{"formula": "trigonal LiPbCoF6", "sg": "#150", "xc": "PBE+U", "magnetic moment [Bohr magnetons per atom]": 0.15}
{"formula": "rhombohedral TiVO3", "sg": "#161", "xc": "SCAN", "magnetic moment [Bohr magnetons per atom]": 0.00}
{"formula": "tetragonal Sc3V3Tl2C2", "sg": "#115", "case": "-0.5% (110) biaxial strain", "xc": "DFT-LDA", "magnetic moment [Bohr magnetons per atom]": 0.27}
{"formula": "RhCo3", "sg": "Cmmm", "case": "+1.6% biaxial strain in the (010) plane", "xc": "GGA-PBE", "magnetic moment [Bohr magnetons per atom]": 1.44}
{"formula": "tetragonal CoCuAl2", "sg": "#123", "xc": "PW91", "magnetic moment [Bohr magnetons per atom]": 0.11}
{"formula": "MnNiMo2O8", "sg": "C2/m", "xc": "r²SCAN", "magnetic moment [Bohr magnetons per atom]": 0.58}
{"formula": "VF2", "sg": "P42/mnm", "case": "-0.5% biaxial strain in the (001) plane", "xc": "mBJ", "magnetic moment [Bohr magnetons per atom]": 1.00}
{"formula": "orthorhombic Co3Pd", "sg": "#44", "case": "ferromagnetic (100) sheets with alternating magnetization", "xc": "DFT-LDA", "magnetic moment [Bohr magnetons per atom]": 0.00}
{"formula": "orthorhombic RhCo11", "sg": "#25", "case": "P = 5 GPa", "xc": "DFT-LDA", "magnetic moment [Bohr magnetons per atom]": 1.40}
{"formula": "Hf2VWMn4", "sg": "R-3m", "xc": "AM05", "magnetic moment [Bohr magnetons per atom]": 0.00}
{"formula": "Co2RhAl3", "sg": "P4/mmm", "xc": "GGA-PBEsol", "magnetic moment [Bohr magnetons per atom]": 0.00}
{"formula": "orthorhombic BaCrNiO4", "sg": "#59", "xc": "r²SCAN", "magnetic moment [Bohr magnetons per atom]": 0.57}
{"formula": "cubic perovskite BaRuO3", "sg": "Pm-3m", "xc": "HSE03", "magnetic moment [Bohr magnetons per atom]": 0.44, "measured": "saturation moment per atom = 0.16 μB (3C cubic perovskite)"}
{"formula": "orthorhombic Mn2Co2N", "sg": "#65", "case": "+1.5% shear, axes [010] and [100]", "xc": "GGA-PBEsol", "magnetic moment [Bohr magnetons per atom]": 1.32}
{"formula": "MnGaTaO5", "sg": "C2/c", "xc": "r²SCAN", "magnetic moment [Bohr magnetons per atom]": 0.00}
{"formula": "trigonal Zn2NiO3", "sg": "#164", "xc": "optB88-vdW", "magnetic moment [Bohr magnetons per atom]": 0.00}
{"formula": "cubic Pr3CdC", "sg": "#221", "case": "lattice fixed to that of Pr3AlC", "xc": "r²SCAN", "magnetic moment [Bohr magnetons per atom]": 1.52}
{"formula": "Magnéli phase V5O9", "case": "+2.4% (001) biaxial strain", "xc": "GGA-PBEsol", "magnetic moment [Bohr magnetons per atom]": 0.50}
{"formula": "KMnH3", "sg": "Pm-3m", "xc": "PW91", "magnetic moment [Bohr magnetons per atom]": 0.00}
{"formula": "trigonal TiMoN2", "sg": "#164", "xc": "GGA-PBE", "magnetic moment [Bohr magnetons per atom]": 0.09}
{"formula": "L10 FePt", "sg": "#123", "xc": "GGA-PBE", "magnetic moment [Bohr magnetons per atom]": 1.64, "measured": "net moment = 1.7 μB/atom"}
{"formula": "orthorhombic Co3NiIn2", "sg": "#38", "xc": "GGA-PBEsol", "magnetic moment [Bohr magnetons per atom]": 0.65}
{"formula": "Mn2Cu2GeSb", "sg": "Pmm2", "case": "-1% biaxial strain in the (100) plane", "xc": "GGA-PBEsol", "magnetic moment [Bohr magnetons per atom]": 0.88}
{"formula": "monoclinic SnCr3O7", "sg": "#11", "xc": "PBE+U", "magnetic moment [Bohr magnetons per atom]": 0.68}